C16H8S3 (P212121): calculated and measured properties

Volume: measured: 11.37 Å³/atom (173 K, diffraction) | calculated: DFT (LDA) 10.27 Å³/atom; SevenNet-l3i5+D3(BJ) (machine-learned potential) 10.57 Å³/atom; r2SCAN+D3(BJ) 11.06 Å³/atom; r2SCAN+rVV10 10.99 Å³/atom